Compound; Symmetry; Case; Theory; Remark; Result; experimental value
TaW2C2 (tantalum tungsten carbide); No. 71; -; GGA-PBEsol; -; K0 312 GPa; -
RhBr3 (rhodium bromide); No. 12; P = 1 GPa; HSE06+D3; -; "unit-cell parameter a 6.255 Å; b lattice parameter 10.85 Å; c 6.296 Å; ρ_calc 5.607 g/cc; average nearest-neighbor distance ⟨dNN⟩ 2.465 Å; shortest Rh nearest-neighbour distance 2.464 Å"; "RhBr3 (C2/m): a = 6.27, b = 10.85, c = 6.35 Å (cell quoted from ICSD 28245, on the paper's own axes); RhBr3 (monoclinic, C2/m) at ambient pressure: density 5.56 g/cm³"
CaLaAgTe3; P21/m; -; PET-OMat-S (machine-learned potential); without LO-TO splitting; highest Γ-point phonon frequency 179 1/cm; -
Ir2RhAl3 intermetallic; No. 65; -; optB88-vdW; without LO-TO splitting; highest Γ-point phonon frequency 346 1/cm; -
Be4HgSTe4; No. 160; -; r2SCAN+D3(BJ); -; mean atomic volume 22.8 Å^3/atom; -
AlGaN2 (aluminum gallium nitride); No. 8; -; mTASK; -; calculated band gap 4.20 eV; -
TlKSeS; No. 46; -; DFT-LDA; -; conduction-band effective mass 0.24 m_e; -
Ca3SnF2 (calcium tin fluoride); No. 63; +0.8% equibiaxial strain in (001); GGA-PBEsol; without LO-TO splitting; highest Γ-point phonon frequency 399 1/cm; -